compound  space group  case  theory  result  experimental value
rhombohedral NaNO3  R32  phosphorus incorporated on the nitrogen sublattice (P_N), substitution level 1/9  PBE  lattice constant a 5.170 Å; lattice constant c 8.941 Å; mean distance from the doped site to its 3 nearest neighbours 1.494 Å; change in volume per atom 1.694 %  -
trigonal PtCu  P3m1  cobalt incorporated on the copper sublattice (Co_Cu) (site 2 of 3), Co doping level: 16.7%  LDA  lattice constant a 2.671 Å; lattice constant c 12.72 Å; mean distance from the doped site to its 12 nearest neighbours 2.590 Å; change in volume per atom -0.398 %  -
orthorhombic Ti3WAl8  Amm2  vanadium incorporated on the titanium sublattice (site 2 of 3), substitution level 1/9  PBEsol  lattice constant a 7.850 Å; lattice constant b 3.878 Å; lattice constant c 12.00 Å; mean distance from the doped site to its 12 nearest neighbours 2.778 Å; change in volume per atom -0.710 %  -
monoclinic ordered Ga0.75Al0.25Sb  Cm  magnesium incorporated on the aluminum sublattice (Mg_Al) (site 1 of 2), substitution level 1/4  PBEsol  lattice constant a 14.28 Å; lattice constant b 8.646 Å; lattice constant c 10.33 Å; mean distance from the doped site to its 4 nearest neighbours 2.739 Å; change in volume per atom 0.699 %  -
Li4NH  I41/a  -  r²SCAN  lattice constant a 4.832 Å; lattice constant c 9.833 Å; density 1.238 g/cm³; mean distance to the nearest neighbour 1.940 Å; shortest distance between two atoms 1.926 Å  a = 4.886, c = 9.918 Å (tetragonal low-temperature phase, 298 K, powder XRD)
monoclinic ordered Ge0.625Si0.375  Cm  phosphorus incorporated on the silicon sublattice (P_Si) (site 5 of 6), P doping level: 8.33%  PBE  lattice constant a 27.03 Å; lattice constant b 3.997 Å; lattice constant c 6.915 Å; mean distance from the doped site to its 4 nearest neighbours 2.454 Å; change in volume per atom 0.351 %  -
K2SnBr6  P21/c  Se substituting for Br (site 3 of 3), 4.17% Se  PBEsol  lattice constant a 7.360 Å; lattice constant b 7.455 Å; lattice constant c 12.89 Å; mean distance from the doped site to its nearest neighbour 2.558 Å; change in volume per atom -0.009 %  -
NbB2  Cmmm  -  PBEsol  lattice constant a 3.099 Å; lattice constant b 5.365 Å; lattice constant c 3.289 Å; density 6.957 g/cm³; mean distance to the nearest neighbour 2.001 Å; mean distance from Nb to its 12 nearest neighbours 2.430 Å  NbB2 (hexagonal, P6/mmm): density 6.97 g/cm³
Hf5C2N3  C2/m  S substituting for N (site 1 of 2), 1 in 9  PBE  lattice constant a 10.86 Å; lattice constant b 3.272 Å; lattice constant c 8.025 Å; mean distance from the doped site to its 6 nearest neighbours 2.474 Å; change in volume per atom 3.077 %  -
hexagonal MoSi2  -  niobium incorporated on the molybdenum sublattice (Nb_Mo), substitution level 1/9  PBE  lattice constant a 4.645 Å; lattice constant c 6.585 Å; mean distance from the doped site to its 10 nearest neighbours 2.650 Å; change in volume per atom 0.905 %  -
HfTaNbC3  I4mm  B substituting for C (next to 4 Hf, 1 Nb and 1 Ta), 16.7% B  PBE  lattice constant a 3.225 Å; lattice constant c 13.63 Å; mean distance from the doped site to its 6 nearest neighbours 2.288 Å; change in volume per atom 1.475 %  -
monoclinic NbSeSBr2  C2/m  arsenic incorporated on the sulfur sublattice (As_S), substitution level 1/6  PBE+D3(BJ)  lattice constant a 6.574 Å; lattice constant b 11.65 Å; lattice constant c 6.813 Å; mean distance from the doped site to its nearest neighbour 2.346 Å; change in volume per atom 0.422 %  -